Simulation summary

BaZrO3 (R-3) | DFT (PBEsol) | static permittivity 15.8; vs experimental value: BaZrO3 (cubic perovskite, Pm-3m): static permittivity = 40 (ceramic, 10 K, dielectric spectroscopy)
Al₃PO₇ (R3m) | r2SCAN meta-GGA | static permittivity 7.0